DFT (PBE) run on CrNb2Si6 (C222, no. 21) (remark: without LO-TO splitting) finished: highest zone-center phonon = 434 cm-1
MACE-MPA-0 (machine-learned potential) run on Ba3GeSe4 (Pm-3m, no. 221) (remark: without LO-TO splitting) finished: highest zone-center phonon = 131 cm-1
PET-OMAD-S (machine-learned potential) run on t-ZrO2, (001) in-plane biaxial strain of +3.6%, no out-of-plane cell relaxation (remark: without LO-TO splitting) finished: highest zone-center phonon = 594 cm-1 [observed: unstrained ZrO2 (tetragonal, P42/nmc): highest zone-centre phonon 648 cm⁻¹ (powder, Raman spectroscopy)]
DFT (PBEsol) run on SnTa6Ge (Pm-3, no. 200) (remark: without LO-TO splitting) finished: highest zone-center phonon = 198 cm-1
PET-MAD-S 1.6+D3(BJ) (machine-learned potential) run on GaB5N4P2 (Amm2, no. 38) (remark: without LO-TO splitting) finished: highest zone-center phonon = 1420 cm-1
PET-OMAD-S (machine-learned potential) run on NbTa4C5 (C2/m, no. 12) (remark: without LO-TO splitting) finished: highest zone-center phonon = 671 cm-1
PBEsol+D3(BJ) run on B32 AlLi (remark: without LO-TO splitting) finished: highest zone-center phonon = 394 cm-1
EAM (force field) run on NiFe2Co (Cmmm, no. 65) (remark: without LO-TO splitting) finished: highest zone-center phonon = 297 cm-1